ScAg2InO4 (P-3m1), (10-10) surface, 14.0 Å film
functional: HSE
γ_surf: 0.71 J/m²

MnPd7 (Fm-3m), neutral Pd vacancy (next to 12 Pd), 32-atom cell, Pd-rich
functional: GGA-PBEsol
remark: not the ground state
E_form: 1.69 eV

stannite HgCu2SiTe4 (I-42m)
functional: HSE
computed widest band gap in the vicinity of the Fermi level: 0.939 eV
computed energy of the lowest unoccupied state relative to the highest occupied state: 0.939 eV

Ag2CdAu7 (C2/m)
functional: r²SCAN
remark: doubtful: the k-mesh, or the interpolation on it, may be too coarse
length of lattice vector a: 14.88 angstrom
unit-cell parameter b: 4.131 angstrom
lattice parameter c: 5.883 angstrom
lattice angle β of the conventional cell: 101.6 °

MnW3V4 (P4/mmm), (110) surface, 8.5 Å thin film
functional: r²SCAN
density of states within about 0.2 eV of the Fermi energy: 0.794 states/eV per atom

orthorhombic silver gallium disulfide
functional: r²SCAN+D4
computed widest band gap in the vicinity of the Fermi level: 1.753 eV
computed energy of the lowest unoccupied state relative to the highest occupied state: 1.753 eV
measured: AgGaS2 (Pna21): band gap 2.7 eV (nanostructure, 295 K, optical absorption)

FeHfGe (I4/mmm), (001) surface, 6.6 Å thin film
functional: optB86b-vdW
magnetization M: 0.57 μB/atom

CoBaP2O7 (P-1), O-site N (NO) (site 2 of 7), 7.14% N-doped
functional: r²SCAN+rVV10
computed widest band gap in the vicinity of the Fermi level: 0.866 eV
computed energy of the lowest unoccupied state relative to the highest occupied state: 0.866 eV